Computed values

DFT-HSE06 gives a 2D sheet of tungsten disulfide an ionisation energy of 6.05 eV. DFT-PBE gives HfWTi2O8 [Pmmm, No. 47] a volume per atom of 11.4 Å^3/atom. SevenNet-0 (machine-learned potential) predicts that Ba4Sn3PbO12 [Im-3m, No. 229] has a volume per atom of 15.1 Å^3/atom. DFT-r2SCAN predicts that layered perovskite Na2La2Ti3O10 (ε_biax = +4.5% in the (001) plane) has a conduction-band effective mass of 0.69 mₑ. DFT-PBE gives Sn4S5TeSe2 [Cm, No. 8] (remark: doubtful: it includes the strain energy of another functional's geometry) an enthalpy of formation of -0.29 eV per atom. DFT-PBE gives alpha-bismuth triborate (uniaxial strain ∥ [001]: -2.4%) (remark: doubtful: it relaxed to a cell whose proportions differ from the given one's by over 8%) a minimum optical phonon frequency ω_min at the Γ point (imaginary modes negative) of 108.8 cm-1, a one-third of the trace of the high-frequency dielectric tensor of 3.382 and a directionally averaged long-wavelength refractive index of 1.839. Experiment gives unstrained BiB3O6 (C2) a refractive index of 1.7854 (single crystal, middle principal value). Experiment gives unstrained BiB3O6 (monoclinic, C2) an electronic permittivity of 2.9 (single crystal, along b, 300 K, polarized IR reflectivity). DFT-PBE predicts that Ba3ZrTi2O9 [P4/mmm, No. 123] has a conduction-band effective mass of 0.63 mₑ. rev-vdW-DF2 predicts that Mo4S5SeTe2 [P3m1, No. 156] (under 1 GPa pressure) (remark: doubtful) has a density of states within about 0.4 eV of the Fermi energy of 0.115 states/eV per atom.